With GGA-PBE, we obtain for TiHfS$_{4}$ (No. 115) (under 4 GPa) a volume of 19 Å³/atom. With SevenNet-l3i5 (machine-learned potential), we obtain for wurtz-stannite GaCd$_{2}$AgS$_{4}$ a volume of 24 Å³/atom. Experiment gives it a volume of 23.30 Å³/atom (293 K, diffraction). Calculations on Pt$_{5}$CoPdMn (No. 25) with LAK yield a density of states within about 0.2 eV of the Fermi level of 0.586 states/eV per atom, a spin polarisation near the Fermi level of 7.64 % and a largest spin moment on one atom of 3.941 μB. With GGA-PBE, we obtain for Nb3VCN3 (Pmm2) (+2% uniaxial strain along [010], other dimensions held) a density of states within about 0.2 eV of the Fermi level of 0.576 states/eV per atom, an energy relative to the unstrained cell of 7.464 meV/atom and a uniaxial stress, positive in tension of 11.43 GPa.